DFT results

SiO2 (silicon dioxide) [C2/m, no. 12] was studied in r²SCAN, where its incompressibility equals 165 GPa. In experiments on SiO2 (rutile type, P42/mnm), the bulk modulus is 306 GPa (single crystal, Brillouin scattering).

Fe2Te3 (iron(III) telluride) [C2/m, no. 12] was studied in r2SCAN+rVV10, where its incompressibility equals 51 GPa.

Cr3FeO6 [R3, no. 146] was studied in r2SCAN+U, where its incompressibility equals 230 GPa.

In4(C4H10S)F12·H2O [P1, no. 1] was studied in r²SCAN, where its incompressibility equals 37 GPa.

Nb3Ru [P4/mmm] was studied in r²SCAN, where its incompressibility equals 216 GPa.

CrN3Ti2 [Immm, no. 71] was studied in r²SCAN, where its incompressibility equals 275 GPa.

Within r2SCAN+U, Ruddlesden–Popper O7Sr3V2 is found to have an incompressibility of 144 GPa.

Within r²SCAN, LiAlH4 (lithium aluminium hydride) [P2/c, no. 13] is found to have an incompressibility of 39 GPa.

ZrO2 (zirconium dioxide) [Pa-3, no. 205] was studied in r²SCAN, where its incompressibility equals 234 GPa. As measured, ZrO2 (P21/c) has a bulk modulus of 159 GPa (powder, 298 K, synchrotron X-ray diffraction under hydrostatic pressure).

Ca2Cu3La2O8 [I4/mmm, no. 139] was studied in r2SCAN+U, where its incompressibility equals 142 GPa.

Within r²SCAN, BaFe2S4 [I422] is found to have an incompressibility of 35 GPa.

CrRu2Ir [Cmcm] was studied in r²SCAN, where its incompressibility equals 263 GPa.

Within r2SCAN+D4, Ag2Ti [P-3m1, no. 164] is found to have an incompressibility of 109 GPa.

Within r2SCAN+rVV10, Cs2O3Pb [Cmcm, no. 63] is found to have an incompressibility of 46 GPa.

Within r2SCAN+rVV10, chalcopyrite zinc tin arsenide is found to have an incompressibility of 65 GPa.

Ba2NiPdNH [Pmmm] was studied in r²SCAN, where its incompressibility equals 70 GPa.